At the PBEsol+D3(BJ) level, monoclinic In2Ga4SeS5 (Cm, no. 8) (strained +3.6% in shear between [010] and [100]) shows a direction-averaged hole mass m_h (harmonic mean) of 0.320 mₑ.
According to rev-vdW-DF2, trigonal Bi4As2Se3 (P-3m1, no. 164) (uniaxially strained by -1.5% along [1-100]) has a cell volume per atom of 28.0 Å3/atom.
According to PBEsol, tetragonal Ca4ZnO5 (I4, no. 79) has an average electron effective mass of 0.41 mₑ.
At the PBEsol level, NaCl-type copper(II) oxide shows a D(E) averaged from about 0.2 eV below to about 0.2 eV above E_F of 0.713 states/eV per atom, a Fermi velocity averaged over the Fermi surface of 4.757 10⁵ m/s, a Voigt–Reuss–Hill shear modulus of 40.98 GPa, a Hill-averaged Young's modulus of 115.4 GPa, an elastic stiffness c11 of 249.6 GPa and an elastic stiffness c12 of 187.0 GPa. Experiment gives CuO (C2/c) a shear modulus of 47 GPa (polycrystal, measured elastic data extrapolated to full density) and a Young's modulus of 125 GPa (polycrystal, measured elastic data extrapolated to full density).
At the B3PW91 level, Mg2CdZn2Se5 (I-4m2) shows a calculated electronic band gap of 2.93 eV.
According to MACE-MPA-0 (machine-learned potential), In2Ge2Te7 (C2/m) has a Voigt–Reuss–Hill shear modulus of 7.38 GPa, a Hill-averaged Young's modulus of 19.71 GPa, a Poisson's ratio (Hill) of 0.336, a speed of sound (longitudinal, polycrystalline) of 2.447 km s⁻¹, a transverse elastic wave velocity in the polycrystal of 1.216 km s⁻¹ and a Debye temperature from elastic constants of 120.5 K.
At the HSE06+D3(BJ) level, monoclinic C16H6Cl2N4 (P2_1/c, no. 14) (pressurized to 4 GPa) (remark: without LO-TO splitting) shows a highest optical phonon frequency at Γ of 3266 cm^-1.
At the HSE06 level, hexagonal Dy3Li3Si2Ge (P-62m, no. 189) shows a calculated electronic band gap of 0.00 eV.
At the PET-OMat-S (machine-learned potential) level, orthorhombic Mg4RhAu (Cmmm, no. 65) (remark: without LO-TO splitting) shows a highest optical phonon frequency at Γ of 297 cm^-1.
According to r2SCAN, orthorhombic La4PtSe3 (Cmmm, no. 65) (uniaxially strained by +0.5% along [010]) has an a-axis lattice constant of 8.711 Å, a lattice constant b of 12.47 Å, a unit cell dimension c of 4.231 Å, a density ρ of 7.136 g/cc, an avg. NN distance r_NN of 3.002 Å and a shortest Se nearest-neighbour distance of 3.036 Å.
According to SCAN+rVV10, trigonal W2NbS5Te (P3m1, no. 156) has a D(E) averaged from about 0.2 eV below to about 0.2 eV above E_F of 0.309 states/eV per atom.
At the LDA level, monoclinic Ti3N2O (C2/m, no. 12) (remark: doubtful: it includes the strain energy of another functional's geometry) shows a formation energy per atom of -2.69 eV per atom.
According to rSCAN, tetragonal Ag2AuIn (P4/mmm, no. 123) has a D(E) averaged from about 0.2 eV below to about 0.2 eV above E_F of 0.271 states/eV per atom and a Fermi velocity averaged over the Fermi surface of 13.02 10⁵ m/s.
According to r2SCAN, tetragonal Tl2CuCl2Br2 (I4/mmm, no. 139) has a formation energy per atom of -0.91 eV per atom.
At the r²SCAN+rVV10 level, trigonal Ge3Cl2Br4 (P-3m1, no. 164) (+3.6% (0001) biaxial strain, out-of-plane dimension fixed) shows a calculated electronic band gap of 2.40 eV.
At the PET-MAD-S 1.6 (machine-learned potential) level, orthorhombic ScSi2 (scandium disilicide) (Cmcm, no. 63) (strained +1.5% in shear between [010] and [100]) shows a strain-induced change in total energy of 1.192 meV/atom and a τ of 1.475 GPa.
According to revTPSS, tetragonal NbZrGe2O8 (P-42m, no. 111) has a D(E) averaged from about 0.4 eV below to about 0.4 eV above E_F of 0.149 states/eV per atom.
According to vdW-DF3-opt2, monoclinic AsOF (P2_1/c, no. 14) has an energy relative to the P21 phase of -10.72 meV/atom.
At the rev-vdW-DF2 level, orthorhombic V2SSe3 (Pmn2_1, no. 31) (at the lattice parameters of Sn2SSe3) shows a D(E) averaged from about 0.4 eV below to about 0.4 eV above E_F of 0.868 states/eV per atom, a spin polarization P close to the Fermi level of 69.62 % and a maximum local spin moment of 1.435 μB.
At the HSE12s level, VCo2Pb (I4/mmm) (on the lattice of VCo2Ge) shows a D(E) averaged from about 0.2 eV below to about 0.2 eV above E_F of 0.574 states/eV per atom, a spin polarization P close to the Fermi level of -57.96 % and a maximum local spin moment of 1.814 μB.
At the PBEsol level, rhombohedral Ti3VC2N2 (R-3m, no. 166) shows a formation energy per atom of -1.36 eV per atom.
At the sX-LDA level, orthorhombic Sn2GeSi5 (Amm2, no. 38) shows a calculated electronic band gap of 0.43 eV.
At the GW (G0W0 from HSE06) level, hexagonal Bi2Si3O9 (P6_3/m, no. 176) shows a calculated electronic band gap of 6.06 eV.
According to MACE-MPA-0+D3(BJ) (machine-learned potential), B2Al2P3Sb (Cm) has a cell volume per atom of 17.2 Å3/atom.